DFT results

Within DFT (r2SCAN), C15 TaV2 (space group Fd-3m) is found to have a DOS near E_F (about ±0.2 eV) of 1.596 states/eV per atom, a G_H of 33.83 GPa, a Young's modulus (Voigt–Reuss–Hill average) of 96.26 GPa, a C11 of 267.1 GPa, a C12 of 178.1 GPa and a C44 of 28.12 GPa. When it is measured, the shear modulus is 47.8 GPa (10 K, resonant ultrasound spectroscopy). When TaV2 (alloy, Im-3m) is measured, the Young's modulus is 143.8 GPa (295 K, resonant ultrasound spectroscopy). BaRhCu2 (space group R3m) was studied in DFT (LDA), where its DOS near E_F (about ±0.2 eV) equals 0.498 states/eV per atom and its mean Fermi velocity ⟨v_F⟩ equals 5.021 10⁵ m/s.